- RuCuAl in F-43m, no. 216: PET-OMat-S (machine-learned potential) average volume per atom 15.2 A^3/atom
- 2H-silicon carbide in P6_3mc, no. 186, -3% uniaxial strain along [1-100], other dimensions held: GFN1-xTB (tight binding) ΔE vs. the undeformed cell 13.07 meV/atom, uniaxial normal stress (compression negative) -12.56 GPa
- ScSbSeTe2, sheet, +1.2% biaxial strain in its plane: PET-OMAD-S (machine-learned potential) (remark: without LO-TO splitting) maximum zone-center phonon frequency (no LO-TO splitting) 241 cm⁻¹
- titanium aluminide in P4/nmm, no. 129, -0.5% uniaxial strain along [100]: r2SCAN meta-GGA computed energy band gap 0.00 eV [measured: unstrained TiAl (P4/mmm): band gap 0 eV (metallic, no gap)]
- TiVP4O14 in P1, no. 1, +1% biaxial strain in the (001) plane: DFT (PBE) lattice parameter along the a axis 4.939 Å, b lattice parameter 7.026 Å, lattice constant c 8.045 Å, ρ_calc 2.750 g/cm^3, average nearest-neighbor distance 1.579 Å, minimum first-shell distance around O 1.520 Å
- La2GaAlO6 in P4/mmm, no. 123, at 7.5 GPa: DFT (PBE) m_e* 0.58 m_0
- TeMoO6 in P4/mmm, no. 123, at 7.5 GPa: DFT (PBEsol) (remark: doubtful) N(E) within ~0.2 eV of E_F 0.069 states/eV per atom
- Cd2AsBr in P3m1, no. 156, -0.5% biaxial strain in the (0001) plane: DFT (PBEsol) lattice parameter along the a axis 4.421 Å, lattice constant c 7.163 Å, ρ_calc 5.200 g/cm^3, average nearest-neighbor distance 2.624 Å, minimum first-shell distance around Cd 2.537 Å, d_max from Cd to its first coordination shell 2.560 Å
- SnAsSe3, ultrathin sheet, +4.8% uniaxial strain in its plane, at right angles to a shortest lattice vector, other dimensions held: DFT-LDA electron affinity χ 4.88 eV
- CuTi in Cmcm, no. 63: PET-MAD-S 1.6 (machine-learned potential) (remark: doubtful: it relaxed to a cell whose proportions differ from the given one's by over 8%; without LO-TO splitting) maximum zone-center phonon frequency (no LO-TO splitting) 258 cm⁻¹
- antiperovskite Mn3ZnC in Pm-3m, no. 221, spins alternating (111) planes: LAK magnetic moment per atom 0.00 Bohr magnetons per atom [measured: Mn3ZnC (perovskite, Pm-3m): saturation moment per atom 0.948 μB (printed per Mn atom)]
- Ga7SbAs8 in Pm, no. 6: MACE-MPA-0 (machine-learned potential) incompressibility 51 GPa
- Na4SSe in P4/mmm, +1% biaxial strain in the (001) plane: GW (G₀W₀@PBE) computed energy band gap 3.86 eV
- SnSi2O6 in C2, no. 5: GW (G₀W₀@PBE) computed energy band gap 6.08 eV
- wurtzite InP in P63mc: DFT (PBE) lattice parameter along the a axis 4.206 Å, lattice constant c 6.901 Å, ρ_calc 4.578 g/cm^3, average nearest-neighbor distance 2.578 Å [measured: InP (F-43m): density 4.78 g/cm³ (single crystal, 298 K); InP (P63mc): a = 4.142, c = 6.801 Å (nanostructure, X-ray diffraction)]
- fluorite-type platinum dialuminide in Fm-3m, no. 225: MACE-MPA-0 (machine-learned potential) isotropic shear modulus μ (Hill approximation) 36.96 GPa, modulus of elasticity (Hill average) 100.3 GPa, elastic stiffness constant C11 152.6 GPa, elastic stiffness constant C12 99.71 GPa, elastic stiffness constant C44 46.22 GPa